Computed values

compound  space group  system  lab value  method  calculated band gap [eV]
Y3B2  R-3m  -  -  HSEsol  0.00
LaNi3ZnAl  P2/m  -  -  HSE12s+SOC  0.00
CaCdGe  P4/nmm  on the lattice of CaMgGe  -  HSEsol  0.00
Al4PAs3  Pmm2  -4.5% uniaxial strain along [001], other dimensions held  -  GW (G0W0@r2SCAN)  1.90
Ba2Te2SeS  P1  -2.4% biaxial strain in the (001) plane  -  HSE06  1.23
W<sub>2</sub>Mo<sub>2</sub>S<sub>7</sub>Se  P3m1  +1.5% biaxial strain in the (0001) plane, other dimensions held  -  HSE06+D3(BJ)  0.85
kesterite-type CZTSe  -  -0.5% biaxial strain in the (100) plane  unstrained Cu2ZnSnSe4 (I-4): band gap = 1.0 eV  B3LYP  1.05
Mg3Zr2  R-3m  -  -  HISS  0.00
SnSi<sub>3</sub>Ge<sub>6</sub>  Cm  -  -  HSE06  0.86
Sr<sub>2</sub>LaTaO<sub>6</sub>  R-3  -  -  rSCAN  3.96
Mg<sub>2</sub>InGa<sub>3</sub>O<sub>8</sub>  R-3m  -  -  LDA  2.69
ZrSSe  P2<sub>1</sub>/m  -0.75% biaxial strain in the (100) plane  unstrained ZrSSe (alloy, P-3m1): band gap = 1.32 eV (optical absorption)  HSE06+D3  1.22